{"formula": "B1 lithium chloride", "lab value": "band gap = 9.4 eV (NaCl structure)", "xc": "GGA-PBEsol", "calculated energy band gap [eV]": 6.31}
{"formula": "ScInN2", "sg": "Pmm2, orthorhombic", "case": "biaxially strained by -1.5% in the (001) plane", "xc": "GGA-PBE", "effective mass of electrons [mₑ]": 0.41}
{"formula": "hexagonal divanadium nitride", "xc": "PET-OMat-S (machine-learned potential)", "average volume per atom [Å^3/atom]": 10.6}
{"formula": "Cs3PBr6", "sg": "Fm-3m, cubic", "xc": "SevenNet-0 (machine-learned potential)", "remark": "without LO-TO splitting", "highest phonon wavenumber at q = 0 (without LO–TO splitting) [cm⁻¹]": 230}
{"formula": "AlB2-type TaB2", "sg": "P6/mmm", "case": "+1.5% biaxial strain in the (0001) plane", "xc": "LAK", "electronic DOS in a window of about ±0.2 eV centered on the Fermi energy [states/eV per atom]": 0.336, "Fermi velocity averaged over the Fermi surface [10⁵ m/s]": 8.724, "strain energy per atom [meV/atom]": 7.400, "⟨σ∥⟩ (tension positive) [GPa]": 8.088}
{"formula": "RuB2", "sg": "Pmmn", "case": "+0.8% biaxial strain in the (001) plane", "lab value": "unstrained RuB2 (Pmmn): band gap = 0 eV (a metal, no gap)", "xc": "LDA", "calculated energy band gap [eV]": 0.00}
{"formula": "MgCdZn4O6", "sg": "P3m1", "xc": "CHGNet 0.3.0 (machine-learned potential)", "K0 [GPa]": 106}
{"formula": "LuFeO3", "sg": "P6_3cm, hexagonal", "case": "-2.4% [0001] uniaxial strain", "xc": "CHGNet 0.3.0 (machine-learned potential)", "strain energy per atom [meV/atom]": 3.989, "stress along the uniaxial loading direction (positive for tension) [GPa]": -3.990}
{"formula": "WTiO4", "sg": "P-42_1m, tetragonal", "case": "+4.5% equibiaxial strain in (001), other strain components zero", "xc": "GGA-PBEsol", "calculated energy band gap [eV]": 0.00}
{"formula": "Hf2SnSiO8", "sg": "I-4m2, tetragonal", "xc": "LDA", "total (electronic + ionic) dielectric constant": 32.1}
{"formula": "FeCoPtNi", "sg": "Pmmm, orthorhombic", "xc": "EAM (force field)", "average volume per atom [Å^3/atom]": 11.7}
{"formula": "CaSnMoO6", "sg": "P312", "xc": "GGA-PBEsol", "density [g/cc]": 4.874, "mean distance to the closest neighbouring atom [angstrom]": 1.994, "lattice constant a [angstrom]": 5.289, "c-axis length [angstrom]": 4.932, "mean bond length between the Sn site and its 6 nearest neighbours [angstrom]": 2.066}
{"formula": "Li13Sn5", "sg": "P-3m1, trigonal", "case": "P = 6 GPa", "lab value": "Li13Sn5 (P-3m1) at ambient pressure: volume = 18.20 Å³/atom (diffraction)", "xc": "r²SCAN+D3(BJ)-ATM", "average volume per atom [Å^3/atom]": 15.2}
{"formula": "ZrSSe", "case": "nanosheet, biaxial in-plane strain ε = -1.5%", "xc": "GGA-PBEsol", "hole effective mass (harmonic mean over directions) [mₑ]": 0.181, "strain energy per atom [meV/atom]": 5.635, "average in-plane stress σ2D (+ tensile, − compressive) [N/m]": -1.415}
{"formula": "wurtzite zinc sulphide", "lab value": "band gap = 3.91 eV (2H, 2 K, gap at Gamma)", "xc": "PBE0", "calculated smallest direct gap [eV]": 3.966}
{"formula": "Cs3ScBr6", "sg": "Fm-3m, cubic", "xc": "r²SCAN", "enthalpy of formation [eV/atom]": -2.13}